## orthorhombic scandium tantalate (#36)
MACE-MPA-0 (machine-learned potential) results
volume: 13 Å³/atom

## tetragonal Fe-Pt-Pd compound FePtPd6 (#123)
DFT (PBEsol) results
volume: 14 Å³/atom

## low cristobalite (silica), +1.2% (001) biaxial strain
PET-MAD-S 1.6+D3(BJ) (machine-learned potential) results
volume: 14 Å³/atom
experiment: unstrained SiO2 (P41212): volume = 14.11 Å³/atom (10 K, diffraction)

## triclinic SnSiGe2O8 (#2), +1% (001) biaxial strain
rigid-ion Morse (force field) results
volume: 10 Å³/atom

## MgCd3Zn4O8 (P3m1)
MACE-MPA-0 (machine-learned potential) results
volume: 14 Å³/atom

## cubic Au3Ge (gold germanide) (#225)
PET-OMAD-S (machine-learned potential) results
volume: 17 Å³/atom

## rhombohedral ScInN2 (scandium indium nitride) (#166), +2% (10-10) biaxial strain
DFT (PBEsol) results
volume: 12 Å³/atom

## monoclinic SnSi5C2Ge4 (#8), uniaxial [100] strain of +0.8%
SCAN results
volume: 18 Å³/atom